Crystal & Space group & Method & Remark & Result & experiment \\
\hline
MnCu₅ & Amm2, No. 38 & r²SCAN & not the ground state & unit cell dimension a 4.186 Å; b-axis length 2.622 Å; lattice constant c 13.19 Å; D_calc 8.549 g/cm³; mean nearest-neighbour (NN) spacing 2.524 Å; avg. distance from Cu to its 12 NNs 2.571 Å & - \\
AuO & C2/m, No. 12 & r2SCAN+D3(BJ) & doubtful: two programs disagree under rev-vdW-DF2 & unit cell dimension a 6.385 Å & - \\
TiSe2 & R-3m & r2SCAN+rVV10 & - & unit cell dimension a 3.544 Å; lattice constant c 37.09 Å; D_calc 5.081 g/cm³; mean nearest-neighbour (NN) spacing 2.551 Å; avg. distance from Se to its 3 NNs 2.552 Å & TiSe2 (hexagonal, P-3m1): density = 5.26 g/cm³ \\
tetragonal yttrium dicarbide & I4/mmm, No. 139 & GGA-PBEsol & - & unit cell dimension a 3.624 Å; lattice constant c 6.149 Å; D_calc 4.643 g/cm³; mean nearest-neighbour (NN) spacing 1.676 Å; avg. distance from Y to its 10 NNs 2.600 Å & a = 3.661, c = 6.173 Å, density = 4.58 g/cm³ (X-ray density) \\
Pb₂Cd₂S₃Se & R3m, No. 160 & HSE & - & unit cell dimension a 4.075 Å; lattice constant c 39.95 Å; D_calc 7.061 g/cm³; mean nearest-neighbour (NN) spacing 2.824 Å; avg. distance from Cd to its 6 NNs 2.790 Å & - \\
Pt₂In₃Ga & Pn3̄m, No. 224 & r²SCAN & - & unit cell dimension a 6.308 Å; D_calc 10.64 g/cm³; mean nearest-neighbour (NN) spacing 2.731 Å; avg. distance from Pt to its 8 NNs 2.731 Å & - \\
α-AgGaO2 & R-3m & HSE & - & unit cell dimension a 2.997 Å; lattice constant c 18.56 Å; D_calc 7.230 g/cm³; mean nearest-neighbour (NN) spacing 2.022 Å; avg. distance from Ga to its 6 NNs 1.997 Å & a = 2.989, c = 18.534 Å (3-layer polytype, powder) \\
CrCu₃ & Pm3̄m, No. 221 & GGA-PBEsol & not the ground state & unit cell dimension a 3.652 Å; D_calc 8.274 g/cm³; mean nearest-neighbour (NN) spacing 2.582 Å; avg. distance from Cr to its 12 NNs 2.582 Å & - \\
Hf₂OsAl₃ & P6₃/mmc, No. 194 & r²SCAN & - & unit cell dimension a 5.213 Å; lattice constant c 8.496 Å; D_calc 10.43 g/cm³; mean nearest-neighbour (NN) spacing 2.737 Å; avg. distance from Al to its 6 NNs 2.606 Å & - \\
InAu₃Sb & Pmmn, No. 59 & r²SCAN & - & unit cell dimension a 3.930 Å; b-axis length 5.638 Å; lattice constant c 9.676 Å; D_calc 12.82 g/cm³; mean nearest-neighbour (NN) spacing 2.808 Å; avg. distance from Au to its 9 NNs 2.931 Å & - \\
Zn₄S₂SeTe & P4̄m2, No. 115 & HSE & - & unit cell dimension a 4.020 Å; lattice constant c 11.30 Å; D_calc 4.837 g/cm³; mean nearest-neighbour (NN) spacing 2.424 Å; avg. distance from Zn to its 4 NNs 2.460 Å & - \\
HfVRuNi & P4mm, No. 99 & r²SCAN & - & unit cell dimension a 3.012 Å; lattice constant c 6.400 Å; D_calc 11.13 g/cm³; mean nearest-neighbour (NN) spacing 2.587 Å; avg. distance from Ru to its 13 NNs 2.792 Å & - \\
LaPdGa₂Si & Imm2, No. 44 & r²SCAN & - & unit cell dimension a 4.223 Å; b-axis length 4.239 Å; lattice constant c 10.60 Å; D_calc 7.225 g/cm³; mean nearest-neighbour (NN) spacing 2.645 Å; avg. distance from Si to its 5 NNs 2.508 Å & - \\
chalcopyrite magnesium germanium diarsenide & - & HSE & - & unit cell dimension a 5.955 Å; lattice constant c 11.11 Å; D_calc 4.162 g/cm³; mean nearest-neighbour (NN) spacing 2.480 Å; avg. distance from As to its 4 NNs 2.525 Å & - \\
monoclinic cobalt monogermanide & - & r²SCAN & - & unit cell dimension a 11.61 Å; b-axis length 3.712 Å; lattice constant c 4.876 Å; D_calc 8.425 g/cm³; mean nearest-neighbour (NN) spacing 2.371 Å; ∠(a, c) of the conventional cell 99.23 ° & a = 11.65, b = 3.807, c = 4.945 Å (on the paper's own axes), density = 8.24 g/cm³ (Ni3Sn4 type, pycnometric) \\
L10 VPt & - & GGA-PBEsol & - & unit cell dimension a 2.673 Å; lattice constant c 3.874 Å; D_calc 14.76 g/cm³; mean nearest-neighbour (NN) spacing 2.673 Å; avg. distance from V to its 12 NNs 2.695 Å & a = 2.694, c = 3.88 Å (diffraction) \\